Simulation summary

crystal & symmetry & case & method & remark & theoretical band gap [eV] & experiment \\
\hline
Sn2GeTe2Se2 & C2/m & - & HSE06 hybrid DFT & - & 0.00 & - \\
ordered Ta0.375Nb0.625 & Im-3m & - & DFT-LDA & - & 0.00 & - \\
GeBi2Te4 & I-4m2 & - & SCAN & - & 0.00 & GeBi2Te4 (R-3m): band gap 0.23 eV \\
L12 ZnPt3 & - & - & HSE06 hybrid DFT & - & 0.00 & - \\
ordered Cd0.8Zn0.2S0.2Te0.2Se0.6 & C2 & - & DFT-LDA & - & 0.47 & - \\
Hf3ZrPd2 & P4mm & (110) surface, 9.3 Å film & SCAN+rVV10 & - & 0.00 & - \\
Nb4SnSe8 & F-43m & (001) surface, 15.8 Å film & r2SCAN meta-GGA & - & 0.00 & - \\
PtBiS & P213 & (0 0 1) facet, 9.4 Å film & MS-B86bl & - & 0.00 & - \\
ordered In0.5Al1.5NP & P3m1 & - & HSE06 hybrid DFT & - & 0.00 & - \\
Sr2MnO3Cl & P4/nmm & (100) surface, 7.7 Å film & HISS & - & 2.94 & - \\
Ba2NiZn & R3m & (11-20) facet, 4.3 Å film & HSE06 hybrid DFT & - & 0.00 & - \\
V4ZnAlC2 & P-6m2 & (11-20) facet, 7.2 Å film & BEEF-vdW & - & 0.00 & - \\
ThIrBi & F-43m & (110) surface, 9.6 Å film & r2SCAN+SOC & - & 0.21 & - \\
Cd2ZnS2Te & Cm & (010) surface, 4.1 Å film & DFT-LDA & - & 2.28 & - \\
ordered In0.5Ga0.5Se0.5Te0.5 & P63mc & ultrathin sheet, 1 layer & HISS+SOC & - & 2.59 & - \\
YTaN2O & Pmc21 & (0 1 0) facet, 10.9 Å film & HISS & - & 3.45 & bulk YTaN2O (alloy, Pnma): band gap 2.1 eV (diffuse reflectance) \\
BaN3Cl & P21/m & - & PBEsol+D3 & - & 4.20 & - \\
CsFeI3 & C2/m & - & optB86b-vdW+U & doubtful: the run may have ended in a false, metastable or unconverged electronic or spin state & 0.30 & - \\
Zr2SOH2Br2 & Pm & - & evGW@r2SCAN & - & 4.09 & - \\
Co2Pd3Si10 & Immm & - & revTPSS & - & 0.00 & - \\
In3N2P & Imm2 & (100) surface, 5.6 Å film & HSE06 hybrid DFT & - & 1.39 & - \\
Th2Pd2In & P4/mbm & (100) surface, 11.7 Å film & r2SCAN meta-GGA & - & 0.00 & - \\
zinc oxide (ZnO) & R3m & (11-20) facet, 4.8 Å film & HSE06 hybrid DFT & - & 3.12 & bulk ZnO (phase not stated): band gap 3.2 eV (near room temperature) \\
LaZrSi & P4/nmm & (100) surface, 8.5 Å film & HSE06 hybrid DFT & - & 0.00 & - \\